Calculated properties

| crystal | space group | measured | method | result |
|---|---|---|---|---|
| molybdenum diiodide | Cmce, orthorhombic | formation enthalpy -105 kJ/mol | LAK | heat of formation -0.45 eV per atom |
| cadmium germanium phosphide chalcopyrite | - | band gap 1.8 eV (0 K) | PBE0 | calculated E$_{g}$ (direct) 2.31 eV |
| zinc-blende boron antimonide | - | - | rVV10 | cell length a 5.302 Å |
| V | Im-3m | shear modulus 46.7 GPa (A2), Young's modulus 127.6 GPa (A2), Poisson's ratio 0.36 (bcc), C11 229 GPa (single crystal, 300 K), C12 119 GPa (single crystal, 300 K) | vdW-DF-cx | isotropic modulus of rigidity 31.3 GPa; Young's modulus of a randomly oriented polycrystal 89.0 GPa; isotropic Poisson's ratio 0.423; elastic stiffness constant C$_{11}$ 284 GPa; elastic stiffness constant C$_{12}$ 149 GPa; elastic stiffness constant C$_{13}$ 149 GPa |
| CsCl-type TiCo | - | formation enthalpy -82.6 kJ/mol, or -0.428 eV/atom (298 K, direct synthesis calorimetry) | DFT (r2SCAN) | heat of formation -0.41 eV per atom |
| YCu$_{2}$ | Imma, orthorhombic | - | PET-OMat (a learned potential that was trained on PBE), at its own relaxed structure and not DFT's | heat of formation -0.28 eV per atom |
| half-Heusler zirconium nickel tin | - | - | LAK | heat of formation -0.61 eV per atom |
| Li$_{2}$ZnGe | F$\bar{4}$3m, cubic | - | r²SCAN+rVV10 | heat of formation -0.36 eV per atom |